PET-OMAD-S (machine-learned potential) predicts that PbSiGe2 (R3m) (-2% biaxial strain in the (11-20) plane) has a V/N of 25 A^3/atom.
In the lab, unstrained MnTe (P63/mmc) shows a volume of 24.89 Å³/atom (diffraction). PBEsol predicts that manganese telluride (#63) ([010] axis strained uniaxially by +1.2%) has a V/N of 21 A^3/atom.
PBE gives GaAlN$_{2}$ (#115) a theoretical bandgap energy of 2.8 eV.
PBE gives Ga$_{2}$AlSb$_{3}$ (#44) a cell length a of 4.413 angstrom, a b of 13.20 angstrom, a lattice constant c of 6.199 angstrom, a crystal density of 4.892 g/cc, an average distance from each atom to its closest neighbor of 2.690 angstrom and a distance from gallium to the closest atom in its first coordination shell of 2.688 angstrom.